Computed values

TaIrRuAl in R3m; DFT (PBEsol); formation energy from the elements: -0.62 eV per atom
rhombohedral AlInPAs in R3m, #160, +1% biaxial strain in the (0001) plane; MS2; V/N: 24.6 Å^3/atom
α-tellurium dioxide; DFT (PBEsol) (remark: without LO-TO splitting); highest Γ-point phonon frequency: 723 cm⁻¹; vs lab value: highest zone-centre phonon 786 cm⁻¹ (single crystal, 85 K, Raman scattering)
monoclinic RbKI2O6 in Pm, #6; HSE06 hybrid DFT (remark: doubtful: it includes the strain energy of another functional's geometry); energy relative to the composition-weighted average of RbIO3 and KIO3 in their Pmn21 forms: 0.951 meV per atom
orthorhombic barium zincate (BaZnO2) in Cmcm, #63; DFT (PBEsol); V/N: 15.3 Å^3/atom; vs lab value: BaZnO2 (P3121): volume 16.84 Å³/atom (diffraction)
rhombohedral intermetallic PdMg in R-3m, #166; DFT (PBEsol); frequency of the highest optical mode at Γ in the computed cell: 281.2 cm⁻¹
Ti3Cu2Al in P4/mmm; HSE06 hybrid DFT; density of states within about 0.2 eV of the Fermi energy: 0.745 states/eV per atom
cubic calcium fluoride (CaF2) in Fm-3m, #225, +0.75% uniaxial strain along [110]; DFT (PBEsol); calculated bandgap: 7.22 eV; vs lab value: unstrained CaF2 (Fm-3m): band gap 11.6 eV (band edge from absorption shoulder above the 11.2 eV exciton peak, VUV optical spectroscopy)
tetragonal intermetallic Sc2Ru4ZnGa in P4/mmm, #123; MACE-MPA-0 (machine-learned potential); G_Hill: 61.11 GPa; aggregate Young's modulus Y (VRH): 160.9 GPa; elastic stiffness constant C11: 232.6 GPa; elastic stiffness constant C12: 95.05 GPa; elastic stiffness constant C13: 111.5 GPa; elastic stiffness constant C33: 215.6 GPa
corundum-type vanadium sesquioxide in R-3c, #167; r2SCAN meta-GGA; V/N: 10.0 Å^3/atom; vs lab value: volume 9.86 Å³/atom (diffraction)
tetragonal Rb2CsIrCl6 (rubidium cesium iridium chloride) in I4/m, #87; PET-MAD-S 1.6 (machine-learned potential); formation energy from the elements: -1.65 eV per atom
monoclinic Hf3Te2SeH3I3 in Cm, #8; HSE06+D3; calculated bandgap: 2.18 eV
hexagonal Hf2GaN (hafnium gallium nitride) in P6_3/mmc, #194, +1.5% uniaxial strain along [1-100]; DFT (PBEsol); V/N: 15.2 Å^3/atom
Mg3HfTi2Ir3Ga3 in Imm2; TM; V/N: 15.2 Å^3/atom
rhombohedral La6MoO12 (lanthanum molybdenum oxide) in R-3, #148, at 4 GPa; DFT (PBEsol); V/N: 15.2 Å^3/atom
orthorhombic CoCu2SiSe4 in Fmm2, #42; OFR2; total magnetic moment per atom: 0.00 μB/atom
tetragonal CdSb2 (cadmium antimonide) in I4_122, #98; r2SCAN meta-GGA; calculated density: 6.137 g/cm^3; average nearest-neighbor distance: 2.865 Å; lattice parameter along the a axis: 8.712 Å; unit-cell parameter c: 5.076 Å; mean Sb-site bond distance (CN = 4): 2.878 Å
trigonal Sr2TeI2 in P-3m1, #164; rVV10; compression modulus: 19 GPa
triclinic ZrHfS2Se2 in P1, #1; DFT-LDA; V/N: 22.2 Å^3/atom
tetragonal intermetallic ZrHf2Mo in P4/mmm, #123; vdW-DF3-opt1; V/N: 19.8 Å^3/atom
cubic Rb2NaCaF6 (rubidium sodium calcium fluoride) in Fm-3m, #225, at 6 GPa; HSE06 hybrid DFT; V/N: 15.7 Å^3/atom
tetragonal intermetallic MnOsAl in P4/nmm, #129; r2SCAN meta-GGA; lattice parameter along the a axis: 2.833 Å; unit-cell parameter c: 9.362 Å; calculated density: 12.03 g/cm^3; average nearest-neighbor distance: 2.496 Å; minimum first-shell coordination distance d_min of Al: 2.491 Å; longest center-to-vertex distance in the Al coordination polyhedron: 2.833 Å
NaMg4Sb3 in P4/mmm, at 2 GPa; EV93; calculated bandgap: 0.28 eV
orthorhombic intermetallic Ti5Cu in Cmmm, #65; optB88-vdW; density of states within about 0.2 eV of the Fermi energy: 1.565 states/eV per atom